| Compound | Space group | System | Theory | Volume [Å³/atom] | experiment |
|---|---|---|---|---|---|
| monoclinic La2In3Sn | Cm, #8 | - | BEEF-vdW | 29.4 | - |
| cubic Sc3GaO | Pm-3m, #221 | - | LAK | 16.9 | - |
| tetragonal CuScCl4 | I-4, #82 | - | vdW-DF-cx | 24.7 | - |
| trigonal ZrHfS3Se | P3m1, #156 | - | SCAN+rVV10 | 23.2 | - |
| orthorhombic CH3Cl | Cmc21, #36 | - | rVV10 | 11.1 | - |
| monoclinic Th4N4Cl3F | Cm, #8 | - | DFT (PBEsol) | 22.1 | - |
| orthorhombic Mg2LaYSc2Pt4 | C222, #21 | - | HSE06 hybrid DFT | 21.4 | - |
| trigonal Ti2S2SeTe | P3m1, #156 | - | r2SCAN+rVV10+SOC | 21.8 | - |
| trigonal SnSiC | P-3m1, #164 | -1.5% uniaxial strain along [1-100] | SOGGA | 17.3 | - |
| tetragonal SrCaSb | I4/mmm, #139 | - | vdW-DF-C09 | 33.3 | - |
| monoclinic TaPtSe3Te | Cm, #8 | -1.2% biaxial strain in the (100) plane | r2SCAN+D3(BJ) | 23.3 | - |
| tetragonal β-bismuth oxide | - | - | DFT (PBEsol) | 16.9 | volume 16.88 Å³/atom (diffraction) |
| tetragonal TiPtAg | P4/nmm, #129 | - | PET-MAD-S 1.6 (machine-learned potential) | 16.4 | - |
| rhombohedral Hg2Zn3S3Te2 | R3m, #160 | - | SG4 | 24.9 | - |
| tetragonal Mg2AgInSe4 | I-42m, #121 | at 4 GPa | PET-OMat-S+D3(BJ) (machine-learned potential) | 24.9 | - |
| rhombohedral SrBi2ZrO6 | R-3, #148 | - | r2SCAN meta-GGA | 16.4 | - |
| tetragonal Sr4PbSe5 | I4/m, #87 | - | SOGGA11 | 31.2 | - |
| CaAgPtGe2 | I-4m2 | - | BLYP | 21.4 | - |
| HfTi5Mo2Ga4 | C2/m | - | DFT (PBEsol) | 15.7 | - |
| tetragonal AlP (aluminum phosphide) | I4mm, #107 | - | PET-OMAD-S (machine-learned potential) | 17.4 | - |
| orthorhombic Rb2SICl3Br2 | Fmm2, #42 | - | DFT-LDA | 28.2 | - |
| TlGaSSe | C2/m | +3% uniaxial strain along [100] | SCAN+rVV10 | 24.6 | - |
| HfSi2C3 | P3m1 | - | DFT (PBEsol) | 12.0 | - |
| half-Heusler LiAlGe | - | - | DFT (PBEsol) | 17.6 | volume 17.81 Å³/atom (293 K, diffraction) |